First-principles data

| Formula | Space group | Case | Theory | Cell volume per atom [Å³/atom] | observed |
|---|---|---|---|---|---|
| Cu | Fm-3m | +1.6% uniaxial strain along [111] | DFT-PBE | 12 | unstrained Cu (Fm-3m): volume = 11.50 Å³/atom (diffraction) |
| Ta₃Mo₂C₅ | Immm, no. 71 | - | DFT-PBE | 11 | - |
| SrHfSb₆ | Cm, no. 8 | at 1.5 GPa | MACE-MPA-0 (machine-learned potential) | 28 | - |
| SnSSe | P3̄m1, no. 164 | - | DFT (LDA) | 23 | - |
| CaCuP | P63/mmc | +1.5% uniaxial strain along [0001] | PET-OMAD-S (machine-learned potential) | 18 | - |
| rutile GeO2 | P42/mnm | +1% biaxial strain in the (001) plane | DFT-PBE | 10 | unstrained GeO2 (P42/mnm): volume = 9.20 Å³/atom (diffraction) |
| CdSc₂SnO₆ | P6̄m2, no. 187 | at 9 GPa | r2SCAN+D3(BJ)-ATM | 12 | - |
| HfVTi₂O₈ | Cmm2, no. 35 | - | PET-OMat-S (machine-learned potential) | 11 | - |